In experiments on C6H4N2Se (P21/c) at ambient pressure, the volume is 12.63 Å³/atom (291 K, diffraction). r2SCAN+rVV10 predicts that C<sub>6</sub>H<sub>4</sub>N<sub>2</sub>Se (space group P2<sub>1</sub>/c) (at 1.5 GPa) has a volume of 11 Å³ per atom. HSE06 gives the lanthanum iridium iron boride LaIrFeB<sub>2</sub> (space group I-4m2) a volume of 15 Å³ per atom. PET-OMat-S (machine-learned potential) predicts that Ru2Si (space group P63/mmc) has a volume of 13 Å³ per atom. HSE06 gives the cadmium bismuth sulfide CdBi<sub>2</sub>S<sub>4</sub> (space group C2/m) a volume of 26 Å³ per atom. r2SCAN gives ordered In<sub>0.5</sub>Sc<sub>0.5</sub>N (space group P3m1) a volume of 14 Å³ per atom. r2SCAN gives intermetallic MgNi<sub>4</sub>Ga<sub>3</sub> (space group R-3m) a volume of 12 Å³ per atom. LDA gives Ba2IrO4 (space group I4/mmm) a volume of 15 Å³ per atom. r2SCAN predicts that intermetallic Nb<sub>2</sub>Ti<sub>4</sub>Mo<sub>3</sub> (space group P-3m1) has a volume of 17 Å³ per atom.